DFT results

TaNiGa (P-6m2)
functional: PBEsol+DMFT
largest local d moment surviving at long times in the paramagnet: 0.111 Bohr magnetons
instantaneous d-shell moment (maximum over sites): 1.043 Bohr magnetons
quasiparticle mass enhancement 1/Z: 1.201

L12 TiPt3
functional: HSE06
remark: without LO-TO splitting
maximum zone-center phonon frequency (no LO-TO splitting): 174 cm⁻¹

CsCuS (Cmcm)
functional: MS-PBEl
remark: doubtful
reciprocal of the direction-averaged inverse hole effective mass: 0.986 m_0

L12 TaCo3, +0.75% biaxial strain parallel to (001)
functional: PET-MAD-S 1.6 (machine-learned potential)
mean atomic volume: 11.8 A^3/atom
lab value: unstrained TaCo3 (Pm-3m): volume = 12.36 Å³/atom (diffraction)

Co2IrZn (P4/mmm)
functional: HSE06
min. optical phonon freq. at Γ (imag. as negative): 139.1 cm⁻¹

V2MoO8 (Cmm2), +1% uniaxial deformation along [100]
functional: r2SCAN
min. optical phonon freq. at Γ (imag. as negative): -177.4 cm⁻¹
average high-frequency dielectric constant: 5.712
n_avg (long-wavelength limit, mean over directions): 2.390

In2S2Se (R-3m)
functional: PET-OMat-S+D3(BJ) (machine-learned potential)
formation energy from the elements: -0.60 eV atom⁻¹

Cd2Hg4Se3S3 (P1)
functional: Stillinger-Weber (force field)
G_VRH: 25.71 GPa
Hill-averaged Young's modulus: 67.25 GPa
highest zone-center phonon frequency of the computed cell: 356.3 cm⁻¹
formation energy referenced to the Cmc21 phases of CdHg2S3 and CdHg2Se3: 3.751 meV per atom
Poisson's ratio (Voigt–Reuss–Hill average): 0.308
isotropic aggregate VP: 3.608 km/s